Calculated properties

ScTaS2 (#164), (11-20) in-plane biaxial strain of +1.5% / PBE / volume per atom 16.6 Å^3/atom
VNiSi (P-62m) / PBE (remark: not the ground state) / volume per atom 12.3 Å^3/atom
NbSn2S4Se2 (#156) / PBE+D3(BJ) / volume per atom 22.0 Å^3/atom
NbMo (#221) / PBEsol / volume per atom 16.3 Å^3/atom
Sc2PBr (#123), at 4 GPa / RPBE / volume per atom 18.5 Å^3/atom
GaAlAs2 (#156) / MACE-MPA-0+D3(BJ) (machine-learned potential) / volume per atom 23.0 Å^3/atom
PbCdSe2 (#166) / r²SCAN / volume per atom 26.0 Å^3/atom
InGaAsSb (#25) / WC / volume per atom 28.9 Å^3/atom
SnGeN2 (I-42d), at 16 GPa / r²SCAN / volume per atom 12.8 Å^3/atom
cubic SbRb3 (#225) / SevenNet-l3i5 (machine-learned potential) / volume per atom 44.6 Å^3/atom
SnSi11 (#115), (001) in-plane biaxial strain of +2% / GFN1-xTB (tight binding) / volume per atom 23.1 Å^3/atom
chalcopyrite copper gallium ditelluride (#122) / vdW-DF-C09 / volume per atom 27.8 Å^3/atom
Hg2ZnTe3 (#156) / AM05 / volume per atom 33.8 Å^3/atom
Mn2SSe (#166), (0001) in-plane biaxial strain of +1.5% / r²SCAN / volume per atom 18.8 Å^3/atom
B2 LiAg, uniaxial [110] strain of -2% / r2SCAN+D4 / volume per atom 15.3 Å^3/atom; vs experiment: unstrained LiAg (Pm-3m): volume 15.90 Å³/atom (diffraction)
Cr2O3 (R-3c) / MACE-MPA-0 (machine-learned potential) / volume per atom 10.3 Å^3/atom; vs experiment: volume 9.66 Å³/atom (diffraction)
GeBi2S2Te2 (#119) / LDA / volume per atom 28.6 Å^3/atom
HfZr3O8 (#121), (110) in-plane biaxial strain of -0.8% / PBE / volume per atom 11.4 Å^3/atom
GaInN2 (#123), at 3 GPa / SevenNet-l3i5 (machine-learned potential) / volume per atom 11.5 Å^3/atom
In2HfZrSi2 (#164) / PET-OMAD-S (machine-learned potential) / volume per atom 18.8 Å^3/atom
Ge2ZrSiO6 (Pmm2) / PBEsol / volume per atom 12.1 Å^3/atom
Ti6IrAg (#200) / MACE-MPA-0 (machine-learned potential) / volume per atom 16.0 Å^3/atom
Ge3C (#156) / PET-OMAD-S (machine-learned potential) / volume per atom 18.3 Å^3/atom
W3Mo5N8 (C2/m), -1% uniaxial strain along [001] / PBEsol / volume per atom 9.8 Å^3/atom